Calculated properties

At the HSE06 hybrid DFT level, the (11$\bar{2}$0) surface of CaKSbI$_{6}$ (space group P312) (3.9 Å thick) shows a calculated smallest direct gap of 2.500 eV.
According to HISS, the (100) surface of SnAg$_{2}$BeS$_{4}$ (space group I$\bar{4}$) (5.6 Å thick) has a calculated smallest direct gap of 3.272 eV.
At the r2SCAN+D3(BJ) level, a 2D sheet of Sb$_{2}$Se$_{3}$ (space group P2$_{1}$/c) (N = 2 layers) shows a calculated smallest direct gap of 1.520 eV. Experiment gives bulk Sb2Se3 (Pnma) a smallest direct gap of 1.22 eV.
According to vdW-DF-cx, the (100) surface of HgCd$_{4}$S$_{4}$Te (space group Imm2) (4.2 Å thick) has a calculated smallest direct gap of 1.598 eV.
At the r2SCAN meta-GGA level, the (010) surface of ThK$_{4}$O$_{4}$ (space group C2/m) (7.5 Å thick) shows a calculated smallest direct gap of 1.647 eV.
At the HSE06@PBE level, the (010) surface of BiSeI (space group Pnma) (8.5 Å film) shows a calculated smallest direct gap of 2.720 eV. When BiSeI (Pnma) is measured, the smallest direct gap is 1.39 eV (film, room-temperature photoluminescence peak).
At the HSEsol level, InSbS (space group C2/m) shows a calculated smallest direct gap of 1.806 eV and a hole mass (harmonic mean over directions) of 0.553 m_e.
According to HISS, the (101) surface of GaAuSe$_{2}$ (space group I$\bar{4}$2m) (15.4 Å thick) has a calculated smallest direct gap of 2.681 eV.